C5H6O4S3 (C2/c): calculated and measured properties

### Volume
| source | value | notes |
|---|---|---|
| experiment | 11.83 Å³/atom | 293 K, diffraction |
| r²SCAN+rVV10 | 11.21 Å³/atom | calculated |